Computed values

Within DFT-LDA, trigonal Sn2GeSe6 (P-31m) (+2.4% equibiaxial strain in (0001)) (remark: doubtful: the gap is so narrow that the bands may be crossed or inverted) is found to have a computed energy band gap of 0.12 eV.

Within DFT (PBEsol), Si2TaGeO8 (Pmm2) is found to have a computed energy band gap of 0.00 eV.

Within DFT (PBEsol), orthorhombic Ru2AsS (Pmm2) (cell parameters taken from Ru2PS) is found to have a computed energy band gap of 0.00 eV.

tetragonal Ta2NbRu3 (P4/mmm) (-3% equibiaxial strain in (001)) was studied in DFT (PBE), where its computed energy band gap equals 0.00 eV.

Within GW (G0W0 from PBE), hexagonal InS (P-6m2) is found to have a computed energy band gap of 1.39 eV. Experimentally, InS (Pnnm) has a band gap of 1.9 eV (single crystal, 300 K, optical measurements).

trigonal Al3P2As (P3m1) (cell parameters taken from Ga3P2As) was studied in GW (G0W0 from PBE), where its computed energy band gap equals 1.94 eV.

An ultrathin sheet of GeBi2Te4 was studied in MS2, where its computed energy band gap equals 0.40 eV.

Within AM05, hexagonal Au3Ag3Sn2 (P-6m2) is found to have a computed energy band gap of 0.00 eV.

cubic perovskite SrSnO3 was studied in DFT-LDA, where its computed energy band gap equals 0.99 eV. When SrSnO3 (Pnma) is measured, the optical gap is 4.1 eV (roughly, an indirect gap, at an unstated temperature).

orthorhombic-II HfO2 (at a pressure of 3 GPa) was studied in PBE0@PBE, where its computed energy band gap equals 5.84 eV. In experiments on HfO2 (phase not stated) at ambient pressure, the band gap is 5.8 eV.

Within DFT (PBEsol), tetragonal DyNbO4 (I4_1/amd) is found to have a computed energy band gap of 0.00 eV. In experiments on DyNbO4 (monoclinic fergusonite, C2/c), the band gap is 4.9 eV (powder, 300 K, diffuse reflectance).

SiGeO4 (Cmmm) (on the lattice of SiSnO4) was studied in RPBE, where its computed energy band gap equals 0.71 eV.

vacancy-ordered double perovskite Rb2SnBr6 (-0.75% equibiaxial strain in (001)) was studied in HSE06@PBE, where its computed energy band gap equals 2.24 eV.

orthorhombic SnMgSSe (Pmm2) was studied in WC, where its computed energy band gap equals 0.00 eV.

Within DFT (PBEsol), In2GaAlS6 (Cm) (+2% biaxial strain in the (010) plane) is found to have a computed energy band gap of 0.97 eV.

Within HSE06 hybrid DFT, rhombohedral K5Cl4I (R-3m) (at a pressure of 4 GPa) is found to have a computed energy band gap of 5.12 eV.